Calculated properties

According to HISS, Zn<sub>3</sub>PtMg<sub>3</sub>Ge<sub>2</sub> (space group P-62m, #189) has a volume of 17.3 Å³ per atom.
According to MS2, InCo<sub>2</sub>Hf (space group Fm-3m, #225) has a volume of 14.7 Å³ per atom.
According to HSE06, PbV<sub>2</sub>O<sub>6</sub> (lead metavanadate) (space group C2/m, #12) has a volume of 16.5 Å³ per atom.
At the vdW-DF-cx level, CdSnN<sub>2</sub> (cadmium tin nitride) (space group I-42d, #122) shows a volume of 15.7 Å³ per atom.
According to PBEsol, MgLa2Y (space group I-4m2) has a volume of 30.5 Å³ per atom.
According to SevenNet-l3i5 (machine-learned potential), Al<sub>4</sub>Co<sub>4</sub>SiGe<sub>3</sub> (space group I4mm, #107) has a volume of 14.1 Å³ per atom.
At the HSE06 level, CaYNi2 (space group P4/mmm) shows a volume of 19.9 Å³ per atom.
Measurements on unstrained MnP4 (P-1) find a volume of 14.61 Å³/atom (diffraction). According to LDA, 2-MnP4 (space group P-1) (-2% biaxial strain in the (010) plane) has a volume of 13.5 Å³ per atom.